compound, space group, system, functional, remark, result, observed
barium orthovanadate, "R-3m, No. 166", (0001)-plane biaxial strain: -1.5%, HSE, -, calculated energy band gap 5.52 eV, "unstrained Ba3V2O8 (R-3m): band gap 3.8 eV (powder, diffuse reflectance)"
Zn3AuCu2, "P4/mmm, No. 123", same cell size and shape as Pt2AuZn3, GGA-PBEsol, -, mean distance to the closest neighbouring atom 2.652 Å; average Cu-site bond length (12 nearest neighbors) 2.690 Å, -
BaSrLaRuO6, R3, "+3% uniaxial strain along [11-20], other dimensions held", SCAN0, not the ground state, largest local spin magnetic moment μ_spin 2.252 Bohr magnetons, -
Ag2Au, I4/mmm, -, EAM (force field), without LO-TO splitting, top zone-centre optical mode 149 cm⁻¹, -
sulfuryl azide fluoride, "Cc, No. 9", at a pressure of 1.5 GPa, r2SCAN+D3(BJ), -, longest center-to-vertex distance in the O coordination polyhedron 1.417 Å, -
Ga2ZnMgSr, "I-4m2, No. 119", (110)-plane biaxial strain: +1.5%, HSE, without LO-TO splitting, top zone-centre optical mode 232 cm⁻¹, -
N2S3O, "Cc, No. 9", -, DD-r2SCANH, -, calculated direct band gap 4.314 eV, -
Hf2GeS4Se2, "Cm, No. 8", uniaxial strain ε = -1% along [010], DFT-LDA, -, mean atomic volume 21.6 A^3/atom, -
Cd3Hg2SSe4, "Imm2, No. 44", -, r²SCAN, -, ΔEf -0.57 eV atom⁻¹, -
1T-vanadium(IV) selenide, "P-3m1, No. 164", (0001)-plane biaxial strain: +1.6%, DFT-LDA, without LO-TO splitting, top zone-centre optical mode 345 cm⁻¹, -
SrBaS2O8, "R-3, No. 148", -, vdW-DF-cx, -, mean atomic volume 14.2 A^3/atom, -
InAl3AsSb3, Cm, -, r²SCAN, without LO-TO splitting, top zone-centre optical mode 345 cm⁻¹, -
Sc2Cl2IBr3, "P1, No. 1", -, PET-MAD-S 1.6+D3(BJ) (machine-learned potential), -, ΔEf -2.21 eV atom⁻¹, -
L10 MnPd, P4/mmm, -2.25% uniaxial strain along [110], r²SCAN, -, mean atomic volume 14.9 A^3/atom, unstrained MnPd (P4/mmm): volume 14.84 Å³/atom (diffraction)
Ga2InPSb2, "P3m1, No. 156", same cell size and shape as InGa2PAs2, r²SCAN, -, N(E) within ~0.2 eV of EF 0.075 states/eV per atom, -
Ge2BiGaTe5, Cm, -, optB88-vdW, -, orientationally averaged effective hole mass (harmonic average) 0.305 m_0, -
PbTlYI6, "P312, No. 149", -, HSE, -, lowest zone-center optical phonon frequency (negative if imaginary) 12.72 cm⁻¹, -
IrY, "P63/mmc, No. 194", -, HSE, doubtful: it relaxed to a cell whose proportions differ from the given one's by over 8%, N(E) within ~0.2 eV of EF 0.459 states/eV per atom; Fermi-surface average of vF 3.578 10⁵ m/s, -
ZnBeSe2, "P-4m2, No. 115", -, r²SCAN, -, low-frequency dielectric constant 8.6, -
gamma-titanium monoaluminide, -, uniaxial strain ε = -3% along [001], BEEF-vdW, without LO-TO splitting, top zone-centre optical mode 324 cm⁻¹, -
Al3NiIr2Ti3, "P-62m, No. 189", -, r²SCAN, -, lowest zone-center optical phonon frequency (negative if imaginary) 101.3 cm⁻¹, -
tungsten digermanide, "I4/mmm, No. 139", "under uniaxial strain of +1% in the [110] direction, other dimensions fixed", v2-sregTM, -, calculated energy band gap 0.00 eV, -
Er2Ni2Al, Immm, -, GGA-PBEsol, -, mean atomic volume 17.9 A^3/atom, -
dicadmium stannate, "Pbam, No. 55", [001]–[010] shear strain: +2.4%, HSE, without LO-TO splitting, top zone-centre optical mode 625 cm⁻¹, -